[DFT-r2SCAN] Li3Al2(PO4)3 (space group P1): mean atomic volume = 12 Å³ per atom
[a fit to the RPA's screening (on r2SCAN's bands)] CsCl-type CsBr (space group Pm-3m): range-separation parameter μ = 1.21 Å⁻¹
[r2SCAN+rVV10] RaLu2Se2Br4 (space group P2_1/m): net magnetic moment μ = 0.0 μB per atom
[r2SCANh] perovskite Na2TiTeO6: mean atomic volume = 11 Å³ per atom
[r2SCAN+rVV10] AgCuS4 (space group P2/m): mean atomic volume = 18 Å³ per atom
[DFT-r2SCAN] Ca2PbI6 (space group P4_2/m): mass density = 3.20 g/cm³, formation energy with respect to competing phases = 22 meV per atom, E_coh per atom = 3.09 eV atom⁻¹
[DFT-r2SCAN] Li5Mn3P4 (space group P-4m2): mean atomic volume = 16 Å³ per atom
[G0W0 from r2SCAN, before the exciton] Cs2(N3)Br (space group P4/mbm): theoretical G0W0 band gap without excitonic effects = 6.88 eV
[DFT-r2SCAN] BiCu3S3 (space group R3c): formation energy per atom = -0.3 eV atom⁻¹; vs expt.: BiCu3S3 (P212121): formation enthalpy -209.9 kJ/mol (powder, 298 K, EMF with solid electrolyte)
[DFT-PBE] bismuth copper oxysulfide (space group P4/nmm): mass density = 8.09 g/cm³, formation energy with respect to competing phases = -23 meV per atom, E_coh per atom = 3.73 eV atom⁻¹
[DFT-r2SCAN] Ca3GeN3 (space group R-3): formation energy per atom = -1.0 eV atom⁻¹
[r2SCAN+rVV10] Ca2Y2S5 (space group P4/m): net magnetic moment μ = 0.0 μB per atom